Calculated properties

TaGa [P4/mmm, No. 123]
functional: MACE-MPA-0 (machine-learned potential)
enthalpy of formation: -0.13 eV atom⁻¹

In6N5P [P3m1, No. 156]
functional: r2SCAN
volumetric mass density: 6.407 g cm⁻³
mean NN distance: 2.197 Å
a-axis lattice constant: 3.634 Å
lattice constant c: 17.90 Å
mean radius of the first coordination shell around the indium site: 2.190 Å

ordered In0.5Ga0.5P [P3m1, No. 156], at 6 GPa
functional: LDA
volume per atom: 21.0 Å³/atom

TiRu [Pm-3m, No. 221], on the lattice of ZrRu
functional: PBE
density of states within about 0.2 eV of the Fermi energy: 0.293 states/eV per atom

mohite (dicopper tin trisulfide), -2.4% uniaxial strain along [010]
functional: LDA
strain energy: 3.027 meV/atom
uniaxial stress (+ tensile, − compressive): -2.084 GPa

ReSSe [P63mc, No. 186]
functional: PBE+D3(BJ)
enthalpy of formation: -0.27 eV atom⁻¹

Zn6SeSTe4 [C222, No. 21]
functional: Stillinger-Weber (force field)
volume per atom: 26.0 Å³/atom

HfZrO4 [P-4m2], -1% biaxial strain in the (001) plane
functional: SevenNet-0+D3(BJ) (machine-learned potential)
remark: without LO-TO splitting
highest phonon wavenumber at q = 0 (without LO–TO splitting): 657 cm-1

Mo2N [R-3m]
functional: PBEsol
volumetric mass density: 9.726 g cm⁻³
mean NN distance: 2.126 Å
a-axis lattice constant: 2.872 Å
lattice constant c: 14.77 Å
average Mo-site bond length (3 nearest neighbors): 2.126 Å
experimental value: Mo2N (phase not stated): density = 9.46 g/cm³

Sc2Ge2S5 [P-3m1, No. 164]
functional: rev-vdW-DF2
volume per atom: 20.7 Å³/atom

AsSbSTe2, free-standing 2D crystal, +1.6% biaxial strain in its plane
functional: HSE06+D3(BJ)
remark: doubtful
VBM depth below vacuum: 6.09 eV

InAlO3 [R32, No. 155], -1.5% biaxial strain in the (11-20) plane
functional: PBE+D3(BJ)
remark: doubtful
hole conductivity effective mass (directional harmonic mean): 1.341 m_0

MnFe2 [P-3m1, No. 164], +1.5% biaxial strain in the (10-10) plane, other dimensions held
functional: PBEsol
density of states within about 0.2 eV of the Fermi energy: 1.317 states/eV per atom
average Fermi velocity: 2.561 10⁵ m/s
spin polarization near the Fermi level: 56.31 %
largest on-site spin moment: 2.108 μB

RuFe2Pt [P4/mmm]
functional: PBE
remark: not the ground state
volumetric mass density: 12.35 g cm⁻³
mean NN distance: 2.593 Å
a-axis lattice constant: 3.036 Å
lattice constant c: 5.947 Å
average Pt-site bond length (14 nearest neighbors): 2.807 Å

TiSiC2 [P63mc], -1.5% uniaxial strain along [1-100]
functional: PW91
average electron effective mass: 0.39 m_0

AlB2-type zirconium diboride, -2.4% biaxial strain in the (0001) plane
functional: rSCAN
volume per atom: 9.9 Å³/atom
experimental value: unstrained ZrB2 (P6/mmm): volume = 10.18 Å³/atom (diffraction)

Cs2CuInBr6 [I4/mmm, No. 139]
functional: PBE+D3
average electron effective mass: 2.29 m_0

Ti3VO8 [Cm, No. 8], -3% biaxial strain in the (001) plane
functional: MACE-MPA-0+D3(BJ) (machine-learned potential)
strain energy: 18.92 meV/atom
mean in-plane normal stress in the tension-positive convention: -8.481 GPa

KNbH3 [Pm-3m, No. 221]
functional: r2SCAN
volume per atom: 12.4 Å³/atom

paraelectric LiNbO3 [R-3c], at 3 GPa
functional: PBEsol
a-axis lattice constant: 5.151 Å
lattice constant c: 13.57 Å
volumetric mass density: 4.726 g cm⁻³
mean NN distance: 1.945 Å
shortest O–X distance (X in the first shell): 1.938 Å
largest O–ligand distance in the first coordination shell: 1.974 Å
experimental value: LiNbO3 (R-3c) at ambient pressure: a = 5.138, c = 13.499 Å (diffraction); LiNbO3 (R3c) at ambient pressure: density = 4.65 g/cm³ (congruent composition)

La2Co3 [Cmce, No. 64]
functional: PBEsol
net spin moment: 0.34 μB per atom

barium sulfide (BaS) [P63/mmc, No. 194], +1.6% uniaxial strain along [1-100]
functional: PET-OMat-S (machine-learned potential)
remark: without LO-TO splitting
highest phonon wavenumber at q = 0 (without LO–TO splitting): 223 cm-1
experimental value: unstrained BaS (Fm-3m): highest zone-centre phonon = 150 cm⁻¹ (infrared reflection TO mode)

trivanadium tetrasulfide (V3S4) [P63/m, No. 176], +1.6% uniaxial strain along [11-20], other dimensions held
functional: r2SCAN
density of states within about 0.4 eV of the Fermi energy: 0.516 states/eV per atom
strain energy: 1.710 meV/atom
uniaxial stress (+ tensile, − compressive): 2.088 GPa

IrPtCu6 [P-6m2, No. 187]
functional: r2SCAN+rVV10
remark: doubtful: it includes the strain energy of another functional's geometry
enthalpy of formation: 0.01 eV atom⁻¹